Simulation summary

| Formula | Space group | System | Functional | Remark | Computed band-gap energy [eV] | measured |
|---|---|---|---|---|---|---|
| Mg3S2Se | P-3m1 | biaxial ε∥ = +1%, (11-20) plane | HSE06@PBE | - | 2.91 | - |
| Bi2GeSb2Te7 | P-3m1 | under uniaxial strain of +3% in the [11-20] direction, other dimensions fixed | HSE06@PBE | doubtful: the step to a band edge, which was taken from another method's bands, may not hold here | 0.37 | - |
| B2MgO6Sr2 | C2/m | biaxial ε∥ = +0.75%, (010) plane | WC | - | 4.39 | unstrained B2MgO6Sr2 (C2/m): optical gap = 7.21 eV (single crystal, UV cut-off edge in transmission) |
| L10 FePt | P4/mmm | at 20 GPa | WC | - | 0.00 | - |
| GeSi3 | P-6m2 | (11-20) in-plane biaxial strain of +1.5%, no out-of-plane cell relaxation | GGA-PBE | - | 0.32 | - |
| GaO4V | Cmmm | - | LDA | - | 0.34 | - |
| MoSe4W | P-3m1 | lattice fixed to that of WMoS4 | PBE+D3(BJ) | - | 0.41 | Mo0.5W0.5Se2 (monolayer, P63/mmc): optical gap = 1.57 eV (monolayer, 300 K, photoluminescence) |
| GeMgSeTe | P-6m2 | - | rev-vdW-DF2 | - | 0.63 | - |